We ran HSE on Ga2Ca2O2Se3 [P-3m1] and found that its theoretical minimum vertical gap between the valence and conduction bands is 0.77 eV, its theoretical SOC-corrected band gap is 0.64 eV, its calculated density is 4.08 g cm⁻³ and its energy above the convex hull of competing phases is 58 meV atom⁻¹.
We ran RPBE on the (100) surface of Ti3InN [Pm-3m] and found that its RPBE-calculated hydrogen adsorption energy ΔE_H* is -0.52 eV.
When Ga2SiSe [I-42d] is calculated with r²SCAN+rVV10, the total magnetic moment per atom is 0.00 μ_B/atom.
When a neutral vacant tellurium site in AgDyTe2 [P-42_1m] is calculated with r²SCAN+rVV10 (remark: 4f moments left out), the change in total cell magnetization due to one vacancy is 0.00 μ_B.
When Pt5S4 [P2_1/c] is calculated with HSE, the theoretical band gap is 0.00 eV.
When AuHf [P4/nmm] is calculated with r²SCAN, the proportion of the equilibrium crystal habit covered by {001} faces is 19.9 %.
When PtAgO2 [P2/m] is calculated with r²SCAN, the theoretical band gap is 0.90 eV.
When Bi3In3La2 [Pmmm] is calculated with r²SCAN+rVV10, the cell volume per atom is 28.9 Å³ per atom.
In the lab, TiO5S (Pnma) shows a volume of 12.95 Å³/atom (298 K, diffraction). We ran r²SCAN on TiO5S [Pna2_1] and found that its cell volume per atom is 13.3 Å³ per atom.
Experiment gives Mn2O3 (Ia-3) a formation enthalpy of -959 kJ/mol (bixbyite, 298 K). We ran r²SCAN on alpha-Mn2O3 [Ia-3] and found that its E_f is -2.07 eV/atom.
Experimentally, BiAgBa (P63/mmc) has a volume of 32.17 Å³/atom (293 K, diffraction). When BiAgBa [P6_3/mmc] is calculated with r²SCAN, the cell volume per atom is 33.5 Å³ per atom.
When ZrScN2 [P6_3/mmc] is calculated with r²SCAN, the cell volume per atom is 11.7 Å³ per atom.
We ran r²SCAN on Fe5(PO4)4 [P-1] and found that its calculated density is 3.62 g cm⁻³, its energy above the convex hull of competing phases is 1 meV atom⁻¹ and its cohesive energy of the solid is 5.36 eV/atom.
We ran HSE on Ga3BN4 [Cm] and found that its E_f is -0.47 eV/atom.
When Pt2Tl2O7 pyrochlore is calculated with HSE06 with spin-orbit coupling where it matters, at 300 K, the m*_DOS,e (HSE06) is 0.45 m₀.
We ran r²SCAN on hydrogen in an interstitial position in Nb13Ti3 [Pm-3m] and found that its H–host binding energy for a single guest atom is 0.59 eV, its partial atomic volume of a single added H atom is 2.6 Å³ and its difference in total cell magnetic moment (with minus without one interstitial H atom) is -6.29 μ_B.